Simulation summary

Q: What does HISS give for moganite (SiO2) (+1.5% (010) biaxial strain, out-of-plane dimension fixed)?
A: The computed minimum direct band gap is 8.953 eV.
Measurements on unstrained SiO2 (P42/mnm) find an optical gap of 8.75 eV (single crystal, 290 K, optical absorption threshold).

Task: estimate the MACE-MPA-0 (machine-learned potential) result for ZnSnPb2S4 (Pm) (remark: doubtful: it relaxed to a cell whose proportions differ from the given one's by over 8%; without LO-TO splitting).
Answer: ω_max(Γ) 277 1/cm